Calculations on chalcopyrite AgGaSe2 in I-42d (on the r2SCAN structure) with r2SCAN with independent particles and G0W0's gap yield an optical permittivity ε_opt of 7.09. In experiments on it, the electronic permittivity is 6.8 (298 K).
With PET-MAD, harmonic, on a structure that the potential relaxed and DFT didn't, we obtain for ZrS3 in P21/m (remark: without LO-TO splitting) a highest optical phonon frequency at Γ of 539 1/cm. As measured, it has a highest zone-centre phonon of 527 cm⁻¹ (298 K, Ag mode, Raman).
With BLYP, we obtain for NaCl-type KBr a G (polycrystalline average) of 7.15 GPa, an effective isotropic Young modulus Y of 17.9 GPa, an isotropic Poisson's ratio of 0.252, a stiffness matrix element C11 of 26.1 GPa, a stiffness matrix element C12 of 5.0 GPa and a stiffness matrix element C13 of 5.0 GPa. In experiments on it, the shear modulus is 8 GPa (polycrystal, 97% dense), the Young's modulus is 26.9 GPa (cubic, single crystal), the Poisson's ratio is 0.283 (NaCl structure, polycrystal, 298 K, Voigt-Reuss-Hill average of single-crystal constants, from single-crystal elastic constants), the C11 is 34.6 GPa (rock-salt, single crystal, 293 K) and the C12 is 5.81 GPa (300 K).
With DFT-r2SCAN, we obtain for D03 Fe3Ga in Fm-3m an E_f of -0.06 eV per atom.
With DFT-PBE, we obtain for cotunnite-type SrH2 in Pnma a volume per atom of 14.9 Å³ per atom. In the lab, it shows a volume of 14.93 Å³/atom (293 K, diffraction).
Calculations on ThOTe in P4/nmm with rev-vdW-DF2 yield an E_f of -2.74 eV per atom.
With PBE0, we obtain for Tb3Fe5O12 in Ia-3d a bulk modulus B of 168 GPa.
With vdW-DF3-opt2, we obtain for cubic BaZrO3 in Pm-3m a G (polycrystalline average) of 98.1 GPa, an effective isotropic Young modulus Y of 244 GPa, an isotropic Poisson's ratio of 0.245, a stiffness matrix element C11 of 317 GPa, a stiffness matrix element C12 of 80.9 GPa and a stiffness matrix element C13 of 80.9 GPa. Measurements on BaZrO3 (Pm-3m) find a shear modulus of 103 GPa, a Young's modulus of 243 GPa and a Poisson's ratio of 0.31.